When C14 Fe₂Hf is calculated with PBE, the volume is 14 Å³ per atom. When Ga3Al3As5Sb (space group P3m1) (-3% biaxial strain in the (10-10) plane) is calculated with SevenNet-l3i5 (machine-learned potential), the volume is 24 Å³ per atom. When LiRhF6 (space group R-3) is calculated with MACE-MPA-0 (machine-learned potential), the volume is 14 Å³ per atom. Measurements on it find a volume of 12.33 Å³/atom (diffraction). We ran PBE on Sc₃Y₂N₅ (space group No. 166) (-4.5% (0001) biaxial strain) and found that its volume is 12 Å³ per atom. We ran rev-vdW-DF2 on AlNbTiC (space group No. 187) and found that its volume is 14 Å³ per atom. When C14 HfAl2 (space group P63/mmc) (+1% biaxial strain in the (0001) plane) is calculated with PBEsol, the volume is 17 Å³ per atom. We ran PET-OMat-S (machine-learned potential) on CrNbZrN₃ (space group No. 44) and found that its volume is 11 Å³ per atom. We ran MACE-MPA-0 (machine-learned potential) on Zr₄C₃N (space group No. 166) (-1.6% (10-10) biaxial strain) and found that its volume is 13 Å³ per atom. We ran PBE on ordered In₀.₅Ga₀.₅As (space group No. 156) (+1.5% (11-20) biaxial strain) and found that its volume is 27 Å³ per atom. We ran MACE-MPA-0 (machine-learned potential) on TaSc (space group No. 123) and found that its volume is 20 Å³ per atom. When Ta2W3Ge2Si8 (space group Fmm2) is calculated with r2SCAN, the volume is 14 Å³ per atom. When SnNi₃ (space group No. 59) is calculated with BLYP, the volume is 14 Å³ per atom. When SnNi3 (Fm-3m) is measured, the volume is 13.37 Å³/atom (diffraction). When GeBi₂Se₂Te₂ (space group No. 119) (P = 4 GPa) is calculated with PBE, the volume is 29 Å³ per atom. When Co₆WTa (space group No. 123) (-2.4% (001) biaxial strain) is calculated with SevenNet-0 (machine-learned potential), the volume is 12 Å³ per atom. We ran PBE on Zr3Hf2Se10 (space group I4/mmm) (at 1.5 GPa) and found that its volume is 23 Å³ per atom. When ordered ZnSe₀.₂₅Te₀.₇₅ (space group No. 121) is calculated with PBEsol, the volume is 26 Å³ per atom.